Computed values

Compound  Symmetry  Case  measured  Functional  Remark  Volume [Å3/atom]
ScBiO3  R3c  -  ScBiO3 (C2): volume 13.73 Å³/atom (diffraction)  MACE-MPA-0+D3(BJ) (machine-learned potential)  -  14
In2GeSiO7  Cm  -2% biaxial strain in the (001) plane  -  DFT (PBEsol)  -  12
ordered Ge0.625Si0.375  Cm  +1% biaxial strain in the (001) plane  -  DFT (PBEsol)  -  22
hexagonal-diamond Ge  -  -  Ge (Fd-3m): volume 22.64 Å³/atom (298 K, diffraction)  r2SCAN meta-GGA  -  23
ordered Ge0.5Si0.5O2  Cmmm  +1% biaxial strain in the (001) plane  -  PET-OMat-S (machine-learned potential)  -  9
Heusler TiRu2Al  Fm-3m  -  -  r2SCAN+rVV10  -  14
ordered ZnS0.5Se0.5  R-3m  -  -  DFT (PBEsol)  -  17
CaS3  Pmm2  at 2 GPa  -  LAK  doubtful: the k-mesh, or the interpolation on it, may be too coarse  21